Compound & Space group & Case & Theory & Remark & Result & measured \\
\hline
PtPd2Ag6 & C2/m & - & PET-OMat-S (machine-learned potential) & - & E$_{f}$ -0.04 eV atom⁻¹ & - \\
Pd3Cu & P63/mmc & (0001) surface, 8.9 Å film & HSE06 & - & work function φ 5.11 eV & - \\
CoPd & P-6m2 & - & PBEsol & - & near-Fermi-level density of states (DOS, window half-width ≈ 0.4 eV) 1.112 states/eV per atom; spin polarization near the Fermi level -72.69 %; largest local magnetic moment (spin contribution) 1.895 Bohr magnetons; magnetocrystalline anisotropy energy (MAE, easy axis positive) 0.158 meV per atom; K$_{MCA}$ (> 0 for an easy axis) 1.982 MJ/m³; orbital moment of the most magnetic element 0.091 Bohr magnetons & CoPd (phase not stated): ordered moment = 1.97 μB (for Co, neutron diffraction) \\
dithallium tritelluride & C2/m & - & HSE06 & - & computed E$_{LUMO}$ − E$_{HOMO}$ 0.000 eV & - \\
Cd4HgS4Se & Cm & - & HISS & - & computed min. direct gap 1.873 eV & - \\
ordered Hf$_{0.6}$Zr$_{0.4}$Se$_{2}$ & - & vanadium atom occupying a Zr lattice site in a sheet, 1 in 4 & WC & - & work function φ 5.59 eV & - \\
SrMg6Ag2 & P4/mmm & K substituting for Sr, 1 in 4 & HSE06 & doubtful: it includes the strain energy of another functional's geometry & energy of substitution 1.31 eV & - \\
Au$_{2}$S$_{3}$SeSnSr & P1 & - & BLYP & doubtful: it includes the strain energy of another functional's geometry & E$_{f}$ -0.72 eV atom⁻¹ & - \\
Ag$_{5}$BiPd$_{6}$(010) & Cmmm & 18.7 Å film & HSEsol & - & computed electronic band gap 0.00 eV & - \\
scheelite-type lutetium orthovanadate & I4$_{1}$/a & Sr$_{\mathrm{V}}$, 1 in 8 & HSE06 & - & computed largest gap near E$_{F}$ 1.896 eV; computed E$_{LUMO}$ − E$_{HOMO}$ 0.344 eV; total spin magnetic moment of the cell 3 Bohr magnetons; largest local magnetic moment (spin contribution) 0.548 Bohr magnetons & undoped LuVO4 (I41/amd): band gap = 3.87 eV (luminescence excitation spectra) \\
O$_{6}$Ru$_{2}$Sr & P$\bar{3}$1m & - & r2SCAN & doubtful: a missing or small moment may come from starting with too little spin, or none & E$_{f}$ -1.58 eV atom⁻¹ & - \\
ordered Cd$_{0.2}$Hg$_{0.8}$S$_{0.2}$Se$_{0.8}$(010) & Imm2 & 8.6 Å film & r2SCAN & - & ionization potential 5.65 eV & - \\